Crystal & Space group & System & Functional & Remark & Result & measured \\
\hline
Mg3Y2Sc & P4/mmm & (110) surface, 5.2 Å film & DFT (LDA) & - & work function 2.98 eV & - \\
titanium ditelluride (TiTe₂) & P6₃mc, hexagonal & isolated sheet, 2L & r2SCAN+D3(BJ)-ATM+SOC & - & work function 4.94 eV & TiTe2 (1T-CdI2 type, P-3m1): work function 5.5 eV ((001) face, very-low-energy electron diffraction) \\
ordered Mg₀.₂₅Cd₀.₅Zn₀.₂₅O(010) slab & C2/m, monoclinic & 7.9 Å thin film & DFT-PBEsol & - & work function 4.80 eV & - \\
Hf₄ZrC₄N & R3m, rhombohedral & neutral Hf on the Zr site, 40-atom host supercell, chemical potentials taken from the elemental phases & DFT-HSE06 & doubtful: it includes the strain energy of another functional's geometry & formation energy -0.03 eV & - \\
ordered Sn₀.₅Ge₀.₅Te(100) slab & Fdd2, orthorhombic & 15.1 Å thin film & HISS+SOC & - & electron affinity 4.23 eV & - \\
chalcopyrite CdSnSb₂(110) slab & - & 18.4 Å thin film & DFT-r2SCAN & - & ionization potential 4.74 eV & - \\
Rh2O3(II)-type ferric oxide & - & P-on-O substitution (site 1 of 2), site fraction 1/24 & DFT-r2SCAN & doubtful: the run may have ended in a false, metastable or unconverged electronic or spin state & net spin moment of the cell 65 μB & - \\
Mn₃FeB₃C & Pm, monoclinic & - & DFT-PBEsol & - & magnetic moment 0.79 μB/atom & - \\